Simulation summary

Cs2Cd2SSe2 (C2/m) by r²SCAN → lowest optical phonon at the zone centre (negative if imaginary) 30.66 cm⁻¹, mean electronic relative permittivity 4.644, long-wavelength refractive index (mean over directions) 2.155
monoclinic SnMgPb₂S₄ (No. 10), at the lattice parameters of Pb₂MgSnSe₄ by HSE → calculated smallest direct gap 0.690 eV
La3CuGe3 (Imm2), -1% biaxial strain in the (001) plane by r²SCAN → volume 25 Å³ per atom
hexagonal RhScMg (No. 189) by PBEsol+DMFT → largest lasting moment of a d shell in the paramagnet 0.022 μB, largest instantaneous moment of a d shell 1.075 μB, mass enhancement of the quasiparticles 1.021
rhombohedral YLi₂O₆I (No. 148) by SevenNet-0+D3(BJ) (machine-learned potential) → bulk modulus 102 GPa
AgInTe2 (P-4m2) by r²SCAN (remark: doubtful: two programs disagree under PBEsol) → lattice thermal conductivity across the c axis at 300 K 2.542 W/(m K), lattice thermal conductivity along the c axis at 300 K 2.294 W/(m K); vs observed: AgInTe2 (I-42d): thermal conductivity = 1.57 W/(m K) (polycrystal, 295 K, less the electrons' part, laser flash); AgInTe2 (chalcopyrite, I-42d): thermal conductivity = 0.015 W/(cm K), or 1.5 W/(m K)
orthorhombic GaBiTe₃ (No. 36) by rVV10 → hole mass (harmonic mean over directions) 0.642 m_e
Ba2H3Cl (P-3m1) by GGA-PBEsol (remark: doubtful) → hole mass (harmonic mean over directions) 0.346 m_e
SnBr2 (C2/m), -1.5% uniaxial strain along [100] by HSE → calculated smallest direct gap 2.770 eV; vs observed: unstrained SnBr2 (Pnma): band gap = 3.5 eV (single crystal, 300 K, optical absorption)
hexagonal CdCaSi (No. 194) by DFT-LDA → lowest optical phonon at the zone centre (negative if imaginary) -122.0 cm⁻¹
HfGe (P63/mmc), started as wurtzite by GGA-PBEsol → formation energy -0.2 eV per atom
rhombohedral In₂ZnS₄ (No. 160), +1.5% equibiaxial strain in (0001) by r2SCAN+D3(BJ) → energy relative to the unstrained cell 4.078 meV/atom, mean in-plane stress, positive in tension 1.873 GPa